Simulation summary

With r²SCAN, we obtain for Cr2SrO4 in Pmn21 a highest spin moment of any atom of 2.850 μ_B.

With r²SCAN, we obtain for V5Cs4O12 in P-3m1 a highest spin moment of any atom of 2.460 μ_B.

With r²SCAN, we obtain for VMgO3 in Cmcm a highest spin moment of any atom of 1.025 μ_B.

With GGA-PBE, we obtain for Fe2NaO3 in P-3m1 (uniaxial [1-100] strain of +1.5%, laterally clamped) (remark: not the ground state) a highest spin moment of any atom of 3.643 μ_B, an E_strain of 1.658 meV/atom and a tension-positive uniaxial stress of 3.224 GPa.

With PBEsol+U, we obtain for a sheet of MnPS3 (remark: not the ground state) a highest spin moment of any atom of 4.512 μ_B.

With GGA-PBEsol, we obtain for MnAgO2 in Cmcm (under biaxial strain of +1% in the (001) plane) a highest spin moment of any atom of 3.617 μ_B, an E_strain of 1.114 meV/atom and an avg. in-plane stress (+ = tension) of 1.880 GPa.

With PBE+U, we obtain for V2CoMg2O8 in Cmce a highest spin moment of any atom of 2.700 μ_B.

Calculations on Mn3LiO6 in Cm with PBE+U yield a highest spin moment of any atom of 3.840 μ_B.

With GGA-PBE, we obtain for BaCaCr2O6 in P4/mmm (-2% biaxial strain in the (001) plane) (remark: not the ground state; doubtful) a highest spin moment of any atom of 1.807 μ_B.

With LDA+U, we obtain for ilmenite-type MnSnO3 in R-3 a highest spin moment of any atom of 4.609 μ_B.

With GGA-PBEsol, we obtain for SnAg2Mn in Fm-3m a highest spin moment of any atom of 3.855 μ_B.

Calculations on GdRhZn in Pnma with PBE+U yield a highest spin moment of any atom of 6.920 μ_B.

Calculations on Zn6Gd2Ge3 in P-62m with PBE+U yield a highest spin moment of any atom of 6.930 μ_B.

With PBEsol+U, we obtain for CoCdF4 in Cmmm (spins antiparallel between neighbouring (110) planes) a highest spin moment of any atom of 2.805 μ_B.

Calculations on PdCoSn2Sb4 in C2/m with GGA-PBE yield a highest spin moment of any atom of 0.000 μ_B.

Calculations on VMnInO6 in P42nm with PBE+U yield a highest spin moment of any atom of 3.100 μ_B.

Experiment gives CrN (phase not stated) an ordered moment of 2.4 μB (for Cr, 77 K). Calculations on chromium nitride in I4/mmm with HSE03 yield a highest spin moment of any atom of 2.712 μ_B.

As measured, FePO4 (Pnma) has an ordered moment of 4.15 μB (for Fe, at 2 K, by neutron diffraction, on a powder). Calculations on FePO4 in Cmcm (spins alternating (001) planes) with r²SCAN yield a highest spin moment of any atom of 4.155 μ_B and an energy relative to the ferromagnetically initialized state of -37.89 meV per Fe atom.

With vdW-DF-C09, we obtain for CrLi2F6 in P42/mnm (-0.5% [001] uniaxial strain) a highest spin moment of any atom of 1.834 μ_B.

With DFT-LDA, we obtain for SbMnO3 in I4mm a highest spin moment of any atom of 3.559 μ_B.

Calculations on VBaF7 in P21/m with r²SCAN yield a highest spin moment of any atom of 0.000 μ_B.

Calculations on CoNa2Ge2O6 in Fdd2 with PBE+U yield a highest spin moment of any atom of 2.680 μ_B.

In the lab, unstrained MnTiO3 (R-3) shows an ordered moment of 4.529 μB (for Mn, 5 K, neutron powder diffraction). With GGA-PBE, we obtain for pyrophanite (MnTiO3) in R-3 (+1.12% shear strain between [1-100] and [11-20]) a highest spin moment of any atom of 4.306 μ_B, an E_strain of 0.305 meV/atom and a tangential stress of 0.801 GPa.

Calculations on filled skutterudite SnCo4Sb12 with GGA-PBE yield a highest spin moment of any atom of 0.000 μ_B.